First-principles data

According to GGA-PBEsol, tetragonal Au3BiS4 in I-42m, #121 (remark: doubtful: two programs disagree under PBEsol) has a volume per atom of 23.7 Å³/atom.
At the MACE-MPA-0 (machine-learned potential) level, rhombohedral GaAlNP in R3m, #160 (biaxially strained by +0.5% in the (0001) plane) shows a volume per atom of 16.0 Å³/atom.
At the MACE-MPA-0 (machine-learned potential) level, α-WB shows a volume per atom of 10.5 Å³/atom. In the lab, it shows a volume of 10.27 Å³/atom (diffraction).
At the r2SCAN meta-GGA level, cubic Ba2LaBiO6 in Fm-3m, #225 shows a volume per atom of 17.3 Å³/atom.
According to DFT-LDA, orthorhombic Fe2Co in Cmmm, #65 has a volume per atom of 10.6 Å³/atom.
According to HSE06 hybrid DFT, monoclinic In6P4SbAs in Cm, #8 (biaxially strained by +3% in the (010) plane) has a volume per atom of 28.7 Å³/atom.
According to GGA-PBEsol, orthorhombic Co2C in Pnnm, #58 (-1.2% axial strain in the [100] direction) has a volume per atom of 8.8 Å³/atom. In experiments on unstrained Co2C (Pnnm), the volume is 9.38 Å³/atom (diffraction).
According to SevenNet-l3i5 (machine-learned potential), tetragonal Ir5Cu in P4/mmm, #123 has a volume per atom of 14.0 Å³/atom.
According to HSE06 hybrid DFT, tetragonal Mn2InGe in I4mm, #107 (remark: doubtful: it relaxed to a cell whose proportions differ from the given one's by over 8%) has a volume per atom of 19.3 Å³/atom.
According to r²SCAN+SOC, tetragonal VNb3C2N2 in P4/mmm, #123 has a volume per atom of 10.5 Å³/atom.
At the GGA-PBEsol level, monoclinic Li2Ba2ZrS5 in C2/m, #12 (biaxially strained by +0.5% in the (001) plane) shows a volume per atom of 22.6 Å³/atom.
At the GGA-PBEsol level, orthorhombic NbV4Ge in Cmmm, #65 shows a volume per atom of 14.0 Å³/atom.